Calculated properties

- CsTbCdSe3 (cesium terbium cadmium selenide) (space group Cmcm): r2SCAN meta-GGA V/N 32 A^3/atom [experiment: volume = 31.23 Å³/atom (153 K, diffraction)]
- L21 Fe2MnGe, (1 1 0)-oriented surface: r2SCAN meta-GGA surface energy γ 1.6 J/m2
- niobium tetrabromide (space group C2/m), (0 0 1)-oriented surface: r2SCAN+rVV10 VBM depth below vacuum 6.5 eV
- Ga2TeS2 (space group I41md): DD-RSH-CAM with spin-orbit coupling computed band-gap energy 3.5 eV
- Sc3Ti2N4 (scandium titanium nitride) (space group C2/m), (1 0 1)-oriented surface: r2SCAN meta-GGA vacuum work function 2.7 eV
- ZnIn2GeN4 (space group Pc), temperature: 600, bands: hse06, carriers: holes, doping: 19: strained cells' levels (r2SCAN, without spin-orbit coupling) hole deformation potential Ξ_h 1.9 eV
- Ta5Se2 (tantalum selenide) (space group I4/mmm): Eliashberg theory (on r2SCAN's linear response, with PBEsol's spin-orbit correction) Sommerfeld coefficient γ (r2SCAN, SOC-corrected where applicable) 21.14 mJ/(mol K²), anisotropic Eliashberg T_c (r2SCAN, with any spin-orbit correction) 6.0 K, λ_ep 0.78, superconducting transition temperature from isotropic Eliashberg theory 4.5 K, spread of the SC gap Δ(k) over the FS (r2SCAN, incl. any SOC correction) 73 %, clean-limit λ_L (r2SCAN, SOC-corrected where applicable) 80 nm
- ZrMnIr (space group Imma): r2SCAN meta-GGA modulus of rigidity (G) 96 GPa, modulus of elasticity 245 GPa
- Ca4S3 (calcium sulfide) (space group I-43d): r2SCAN+rVV10 formation energy -1.8 eV/atom
- Li2PdIn intermetallic (space group F-43m): r2SCAN meta-GGA spectral bandwidth of optical hyperbolicity 0.00 eV, C* value in CIELAB colour space 24, perceptual lightness L* 92, CIELAB a* -4, b* value 24, minimum plasma frequency over polarization directions 7.39 eV
- Ba2YInTe5 (barium yttrium indium telluride) (space group Cmc21): r2SCAN meta-GGA computed lowest direct bandgap 1.12 eV [experiment: band gap = 1.36 eV (powder, diffuse reflectance)]
- GeV2O6 (space group P-1): HSE06 hybrid DFT MFP below which phonons contribute 50% of κ_lat at 300 K (HSE06, BTE) 33.0 nm, relative contribution of four-phonon processes to the scattering of heat-carrying modes at 300 K, from the Boltzmann transport equation with HSE06 5.1 %